Computed values

Within vdW-DF2, InScAl2Sb4 in I-4, tetragonal is found to have a ΔE_f of -0.3 eV/atom.
Li3BiTe4 in Cmmm, orthorhombic was studied in HISS, where its atomic volume equals 26 Å³/atom.
Within r2SCAN, Mg2Sc2Rh3 in R-3m, rhombohedral is found to have a phonon contribution to the basal-plane electrical resistivity at 300 K of 14.03 μΩ cm, a phonon-induced electrical resistivity in the c direction at 300 K of 10.03 μΩ cm, a dimensionless electron–phonon coupling λ_el-ph of 0.179 and an electronic mean free path at T = 300 K of 14.35 nm.
Within r2SCAN, MgCd3Zn3Se7 in R3m, rhombohedral is found to have a hole effective mass (harmonic mean over directions) of 0.343 m_0.
Within r2SCAN, NbSi4C5 in P3m1, trigonal is found to have a density ρ of 3.953 g/cm3, a mean nearest-neighbour distance of 1.911 angstrom, a unit-cell parameter a of 3.134 angstrom, a c of 13.10 angstrom and a mean distance d_avg of the 4 nearest atoms from the Nb site of 2.070 angstrom.
MgGa2O4 in Cmcm was studied in LDA (remark: doubtful: it includes the strain energy of another functional's geometry), where its ΔE_f equals -2.3 eV/atom.
Within BLYP, K3Ta2SbO9 in P-3m1, trigonal is found to have a calculated E_g^dir of 3.240 eV.
Within r2SCAN+SOC, Nb3Ru4Ir in I4/mmm, tetragonal is found to have a calculated band gap of 0.0 eV.
Within r2SCAN, ZrRuAl2 in Cmcm is found to have a ΔE_f of -0.6 eV/atom.
Within optB88-vdW, Cs4Sr4AsPBi2 in I4mm, tetragonal (remark: doubtful: it includes the strain energy of another functional's geometry) is found to have a ΔE_f of -0.8 eV/atom.
CS14 in R-3m, rhombohedral (at 4.5 GPa) was studied in r2SCAN+D4, where its calculated E_g^dir equals 2.509 eV.
Mg2PN3 in Cmc21, orthorhombic (+1% equibiaxial strain in (100)) was studied in HSE06, where its calculated band gap equals 5.0 eV. As measured, unstrained Mg2PN3 (Cmc21) has an optical gap of 5.0 eV (at an unstated temperature, by diffuse reflectance spectroscopy).
Within HSE06, CoNbO3 in R-3 (remark: not the ground state) is found to have a magnetic moment of 0.4 μ_B/atom.
BaZrF6 in Fm-3m, cubic was studied in evGW0@r2SCAN, where its calculated band gap equals 11.2 eV.
Fe3GaZn2 in P6/mmm, hexagonal was studied in HSE12 (remark: not the ground state), where its atomic volume equals 17 Å³/atom.
GeS2 in I-42d (-1.2% uniaxial strain along [110]) was studied in vdW-DF-cx, where its calculated band gap equals 2.6 eV. When unstrained GeS2 (amorphous) is measured, the optical gap is 3.2 eV (298 K, approximate).